Computed values

PBEsol predicts that rorisite (CaFCl) has a computed E_gap of 5.52 eV. PBEsol predicts that TaNbRu2Sb2 [P-4m2] has a computed E_gap of 0.36 eV. PBEsol predicts that AlCu [P3m1] has a computed E_gap of 0.00 eV. Experimentally, AlCu (body-centered orthorhombic) has a band gap of 0 eV (metallic, no gap). GW (G0W0@LDA) gives rock salt strontium telluride [Fm-3m, no. 225] a computed E_gap of 2.66 eV. Measurements on it find a smallest direct gap of 3.6 eV (optical spectroscopy). PBEsol gives intermetallic CoCuAg2 [Fm-3m, no. 225] a computed E_gap of 0.00 eV. r2SCAN gives thallium bismuth sulfide [R-3m, no. 166] a computed E_gap of 0.73 eV. Experimentally, it has a band gap of 0.4 eV. GW (G0W0@PBE) gives hexagonal diamond silicon [P6_3/mmc, no. 194] a computed E_gap of 0.90 eV. As measured, Si (P63/mmc) has a band gap of 1.2 eV (4-layer polytype, optical transmission). GLLB-SC gives Ga2AlAs3 [I-4m2] a computed E_gap of 1.58 eV. PBEsol+D3 gives cristobalite-like boron phosphate (+3% isotropic strain within the (100) plane) a computed E_gap of 7.44 eV. LDA predicts that body-centered cubic tungsten (+2% isotropic strain within the (111) plane) has a computed E_gap of 0.00 eV. As measured, unstrained W (Im-3m) has a band gap of 0 eV (a metal, no gap). PBE0@PBE gives RbK3I4 [Pm-3m] a computed E_gap of 5.66 eV. PBE+SOC predicts that zinc blende gallium antimonide (+1% isotropic strain within the (110) plane) (remark: doubtful: so small a gap may close between the k-points) has a computed E_gap of 0.02 eV. Measurements on unstrained GaSb (cubic, F-43m) find a band gap of 0.72 eV (300 K).